Formula	Symmetry	Theory	Result	observed
LiAgMnTe2	Fdd2	r²SCAN	theoretical direct gap E$_g$^dir 1.94 eV	-
LaZrO2N	P212121	HSE06+D3	theoretical direct gap E$_g$^dir 3.57 eV; volumetric mass density 6.72 g/cm3; ΔE vs. competing phases 16 meV atom⁻¹	LaZrO2N (Pnma): band gap 2.8 eV
Al$_2$O$_7$Rb$_2$Sb$_2$	P$\bar{3}$m1	HSE	theoretical direct gap E$_g$^dir 4.81 eV	-
Be$_5$O$_6$Zn	Pmn2$_1$	r²SCAN	theoretical direct gap E$_g$^dir 5.81 eV	-
ordered Ga$_{0.2}$Al$_{0.8}$As	P2$_1$	HSE	theoretical direct gap E$_g$^dir 2.31 eV	-
AgBiSe$_3$Sn	P3m1	HSE	theoretical direct gap E$_g$^dir 0.64 eV	-
ordered Hf$_{0.5}$Ti$_{0.5}$O$_2$	P2/c	HSE	theoretical direct gap E$_g$^dir 5.03 eV; theoretical fundamental gap including spin–orbit effects 4.98 eV; volumetric mass density 7.29 g/cm3; ΔE vs. competing phases 27 meV atom⁻¹	Hf0.5Ti0.5O2 (Pbcn): density 7.21 g/cm³; Hf0.5Ti0.5O2 (orthorhombic, Pbcn): optical gap 3.42 eV (film, annealed, indirect allowed transition, XPS Hf:Ti 0.38:0.62, optical absorption)
ordered Ir$_2$Te$_{0.5}$S$_{2.5}$	P2$_1$2$_1$2	HSE	theoretical direct gap E$_g$^dir 1.30 eV	-